DFT results

Compound, Symmetry, Case, Functional, Result, experiment
tetragonal Ho4Si3B8, P4/mbm, -, r2SCAN, ρ 7.08 g/cm^3; formation energy ΔE_cp relative to the most competing phases 104 meV per atom; D(E_F) 0.25 per eV per atom, -
LiMn2FeO6, C2/m, (001) surface, r²SCAN+U, IP 5.83 eV, -
RbInTe2, I4/mcm, (301) surface, r²SCAN+rVV10, surface formation energy 0.36 J/m2, -
Mg2CdTe3, P42/mmc, (111) surface, r²SCAN+rVV10, surface formation energy 0.25 J/m2, -
rhombohedral Sc2Ti6WN9, R3m, -, r2SCAN, bulk modulus 278 GPa, -
monoclinic KYSiS4, P21, -, "an estimate of Ce³⁺'s light (PBEsol ΔSCF and a learned potential's force constants, scaled to measurement)", estimated photon energy of 5d → 4f emission from trivalent cerium 2.61 eV, -
tetragonal CaBe(CO3)2, P-4, -, r2SCAN, magnetic moment per atom 0.00 μB/atom, -
cubic Fe2TaSi, Fm-3m, Vac_Fe^{0}, r2SCAN, net magnetic moment of the vacancy supercell relative to the pristine supercell 2.11 μ_B, -
hexagonal Nb16Sn5C12, P-6m2, -, r2SCAN, ρ 8.06 g/cm^3; formation energy ΔE_cp relative to the most competing phases 38 meV per atom; cohesive energy (E_coh) 6.93 eV per atom; D(E_F) 0.40 per eV per atom, -
hexagonal Ni3InC, P63/mmc, (10-10) facet, r2SCAN, energy of hydrogen adsorption with the regularized-restored SCAN (r²SCAN) functional -0.34 eV, -
tetragonal CsRh2Sb2, I4/mmm, -, r²SCAN+rVV10, volume per atom 27.4 Å3/atom, -
orthorhombic IrOs2O6, Pnnm, "Vac_O^{0}, O-rich regime", r2SCAN, formation enthalpy 3.99 eV, -
3R-niobium disulfide, R3m, -, r²SCAN+D4, E_form -1.23 eV per atom, NbS2 (phase not stated): formation enthalpy -356 kJ/mol (298.15 K)
orthorhombic Cs2HfO3, Pnma, -, r²SCAN+rVV10, volume per atom 24.6 Å3/atom, -
monoclinic Zr4Ta4N11, C2/m, -, "r²SCAN, harmonic", "frequency of the lowest-lying optic mode at the Brillouin-zone centre (r²SCAN, imaginary taken as negative) 101 cm⁻¹; highest Γ-point phonon frequency without LO-TO splitting (r2SCAN) 842 cm⁻¹; r2SCAN frequency of the softest cell-doubling mode (imaginary shown as negative) 57 cm⁻¹; r2SCAN most negative phonon frequency (0 if no imaginary modes) 0 cm⁻¹; ω_max (r2SCAN) 848 cm⁻¹; mean vibrational frequency from the r²SCAN functional 383 cm⁻¹", -
cubic LiMoIn26P26, F-43m, -, r²SCAN+rVV10, maximum atomic magnetic moment μ_max 3.46 μ_B; saturation magnetic polarisation J_s 0.04 T; energy gain of the FM state over the most stable alternative spin configuration 15 meV per magnetic atom, -
tetragonal MgCd2ZnSe4, I-4, -, r2SCAN, volume per atom 26.5 Å3/atom, -
Ca7CdZn16Sb16, C2/m, -, HSEsol, ρ 5.69 g/cm^3; formation energy ΔE_cp relative to the most competing phases 13 meV per atom, -
triclinic MoSn15Ge31Si16N, P1, -, r2SCAN, G 42 GPa; Young modulus 105 GPa, -
orthorhombic Ba2SrLa5Ga12, Pmm2, -, r²SCAN+rVV10, maximum atomic magnetic moment μ_max 0.13 μ_B; saturation magnetic polarisation J_s 0.02 T; abs((N_↑ − N_↓)/(N_↑ + N_↓)) at E_F 0.00 %, -
monoclinic SnSi2O6, C2/c, -, HSE06, volume per atom 12.6 Å3/atom, -
monoclinic strontium pyroniobate, P21, -, r2SCAN, mean surface energy of the equilibrium morphology 0.75 J/m2; fractional area of the dominant set of symmetry-equivalent faces on the Wulff polyhedron 51 %; flatness of the equilibrium crystal shape 1.88, -
orthorhombic Cu9Al, Pmmn, -, r2SCAN, ρ 8.43 g/cm^3; formation energy ΔE_cp relative to the most competing phases 66 meV per atom; cohesive energy (E_coh) 3.88 eV per atom; D(E_F) 0.30 per eV per atom, -
trigonal AgMg4GaS6, P3, -, HSE06, computed band-gap energy 3.31 eV, -
triclinic Cs2C14Te3, P-1, -, r²SCAN+rVV10, ρ 3.52 g/cm^3; formation energy ΔE_cp relative to the most competing phases 67 meV per atom; cohesive energy (E_coh) 6.33 eV per atom; D(E_F) 0.19 per eV per atom, -
TiGe2O6, C2/c, -, PBEsol, magnetic moment per atom 0.00 μB/atom, -
tetragonal Sc5Hf2Ta3Os10, I4/mmm, (118) facet, PBEsol, surface formation energy 3.00 J/m2, -
orthorhombic PtGa, Pnma, (001) facet, r2SCAN, surface formation energy 1.06 J/m2, -
monoclinic Cu2Te3, C2/m, -, r²SCAN+rVV10, ρ 7.39 g/cm^3; formation energy ΔE_cp relative to the most competing phases 54 meV per atom; cohesive energy (E_coh) 3.16 eV per atom; D(E_F) 0.38 per eV per atom, -
orthorhombic BaLuCuS3, Cmcm, -, r2SCAN, ρ 5.83 g/cm^3; cohesive energy (E_coh) 5.14 eV per atom, -
rhombohedral Lu2CuAl3, R-3m, (10-17) facet, r2SCAN, vacuum work function 3.46 eV, -
rhombohedral HgGeF6, R-3, -, "the study of doping limits (r²SCAN, against HSE06's band edges)", p-type doping limit above the VBM 0.59 eV; E_C − E_F at the n-type doping limit 0.12 eV, -